{"formula": "Ni₃SnTe₄", "sg": "C2/m", "xc": "r²SCAN+rVV10", "E_form [eV per atom]": -0.24}
{"formula": "W₄Ge₃", "sg": "I4/mmm", "xc": "r2SCAN meta-GGA", "cell volume per atom [Å^3/atom]": 16.7}
{"formula": "TiO₂", "sg": "Pnma", "xc": "r2SCAN meta-GGA", "cell volume per atom [Å^3/atom]": 16.4, "lab value": "TiO2 (P42/mnm): volume = 10.38 Å³/atom (diffraction)"}
{"formula": "La₃Co₂TlSn₆", "sg": "Cmmm", "xc": "r2SCAN meta-GGA", "calculated density [g cm⁻³]": 8.06, "formation energy with respect to competing phases [meV atom⁻¹]": 11, "crystal binding energy relative to isolated atoms [eV per atom]": 4.11, "Fermi-level density of states [per eV per atom]": 0.51}
{"formula": "AuHgAs", "sg": "Imma", "xc": "r²SCAN+rVV10", "E_form [eV per atom]": 0.03}
{"formula": "La14Cr14O39", "sg": "C2", "xc": "r²SCAN+U", "shear elastic modulus [GPa]": 85, "elastic modulus (E) [GPa]": 219}
{"formula": "Cu₂Hg₂SnSe₅", "sg": "P2₁", "xc": "r²SCAN+rVV10", "cell volume per atom [Å^3/atom]": 25.2}
{"formula": "Ba2NiGe2P5", "sg": "C2", "xc": "the learned potential PET-OMATPES, at its own relaxed structure and not DFT's", "volume after relaxation with a machine learning potential [Å^3/atom]": 25.03, "formation energy ΔEf with structures relaxed and evaluated by a machine-learned interatomic potential [eV per atom]": -0.495, "ML-potential decomposition energy (negative if stable, all structures relaxed with the same potential) [meV atom⁻¹]": 249}
{"formula": "MoRh₇", "sg": "P-6m2", "xc": "r2SCAN meta-GGA", "shear elastic modulus [GPa]": 132, "elastic modulus (E) [GPa]": 343}
{"formula": "Cr₂ThO₄", "sg": "I4₁/a", "xc": "r²SCAN+U", "calculated smallest valence-to-conduction band separation at the same k-point [eV]": 2.40, "bandgap calculated with spin–orbit coupling (SOC) [eV]": 2.39}
{"formula": "Hf₃Ti₄Fe₁₆Sb", "sg": "P-43m", "case": "double counting: fixed, bands: r2scan, kelvin: 600", "xc": "r²SCAN+DMFT at 600 K with a fixed double counting", "magnetic-ion contribution to the states at the poorer edge of the DMFT gap (0 if there is no gap or a wide band sets it) [%]": 0.00}
{"formula": "WSbO₅", "sg": "I-4m2", "xc": "r²SCAN+rVV10", "cell volume per atom [Å^3/atom]": 15.0}